Simulation summary

At the DFT-HSE06 level, MnS2 (P-3m1) shows a theoretical E_gap of 0.82 eV. In the lab, MnS2 (Pa-3) shows a band gap of 2.0 eV (approximate value quoted from Zhou et al.).

At the DFT-r2SCAN level, Sr3YFeN4 (P-1) shows a theoretical E_gap of 0.00 eV.

At the DFT-r2SCAN level, TaRh3Ge3 (P1) shows a mass per unit volume of 10.48 g/cm^3, an E_hull (compound itself excluded from the hull) of 71 meV atom⁻¹, a cohesive energy of the solid of 5.64 eV atom⁻¹ and a total DOS at the Fermi energy of 0.25 per eV per atom.

At the DFT-r2SCAN level, ZnSiO3 (Cm) shows a mass per unit volume of 3.33 g/cm^3, an E_hull (compound itself excluded from the hull) of 147 meV atom⁻¹ and a cohesive energy of the solid of 5.28 eV atom⁻¹. Measurements on ZnSiO3 (amorphous) find a density of 3.86 g/cm³ (glass).

According to DFT-r2SCAN, V4ZnSi3 (I4/mcm) has an E_hull (compound itself excluded from the hull) of 182 meV atom⁻¹, a cohesive energy of the solid of 4.61 eV atom⁻¹ and a total DOS at the Fermi energy of 0.68 per eV per atom.

According to r2SCAN+U, a (110)-oriented surface of Bi3FeO6 (Cmc21) has an ionization potential of 5.39 eV.

According to DFT-r2SCAN, spinel NiCo2S4 has a bulk modulus B of 135 GPa.

According to r2SCAN+rVV10, In2CrTe6 (P1) has a net magnetic moment μ of 0.00 μB per atom.

At the HSE06 with spin-orbit coupling where it matters, at 300 K level, ZnTiN2 (I-42d) (carriers: electrons) shows a conduction-band DOS effective mass from HSE06 of 0.68 m_e.

According to DFT-r2SCAN, CrFeAl2 (Fm-3m) has a theoretical E_gap of 0.00 eV.

According to DFT-r2SCAN, a (100)-oriented surface of Fe2NiPt (P4/mmm) has a surface energy of 2.28 J m⁻².

At the r2SCAN+U level, LiFe(SO4)F (P1) (remark: the magnetic order is undecided) shows a maximum local magnetic moment of 3.42 μB, a magnetization of 0.13 T and a FM stabilisation energy against the most favourable competing order of -4 meV per magnetic atom.

According to DFT-r2SCAN, AgGaAl2 (R-3m) has a mass per unit volume of 5.80 g/cm^3, an E_hull (compound itself excluded from the hull) of 45 meV atom⁻¹, a cohesive energy of the solid of 3.20 eV atom⁻¹ and a total DOS at the Fermi energy of 0.30 per eV per atom.

According to DFT-r2SCAN, V2O5 (P4/n) (element: Li) has a mean lithium binding energy at interstitial sites of 3.52 eV, an average Li intercalation voltage of 3.52 V, a volumetric swelling on lithium uptake of 8.0 %, a lithium atoms accommodated per host formula unit of 0.5 and a decomposition energy after filling with lithium (negative if stable) of 20 meV atom⁻¹.

According to DFT-r2SCAN, CaNi2SiH (Cmcm) has a formation energy of -0.59 eV atom⁻¹.

At the DFT-r2SCAN level, TiTaFe2 (Fm-3m) shows a maximum local magnetic moment of 1.40 μB, a magnetization of 0.22 T and a spin polarization ratio at the Fermi energy (absolute value) of 59 %.

According to DFT-r2SCAN, Nb6C (P4/mmm) has a net magnetic moment μ of 0.00 μB per atom.

According to DFT-r2SCAN, Mg5Si (R-3m) has a mass per unit volume of 1.97 g/cm^3, an E_hull (compound itself excluded from the hull) of 200 meV atom⁻¹, a cohesive energy of the solid of 2.11 eV atom⁻¹ and a total DOS at the Fermi energy of 0.36 per eV per atom.

According to DFT-r2SCAN, CaTiRhAgBi3 (Pmm2) has a formation energy of -0.39 eV atom⁻¹.

According to DFT-r2SCAN, Nb4V3Mn11 (P4/mmm) has a bulk modulus B of 110 GPa.

At the DFT-HSE06 level, PtSiO4 (I41md) shows an atomic volume of 9.3 Å3/atom.

According to DFT-r2SCAN, Ca2TiSe4 (Pnma) has an atomic volume of 29.4 Å3/atom.

According to DFT-r2SCAN, K2SiO3 (Cmcm) has a bulk modulus B of 52 GPa.

According to r2SCAN+rVV10, Mn2CrSbS6 (C2/c) has a formation energy of -0.78 eV atom⁻¹.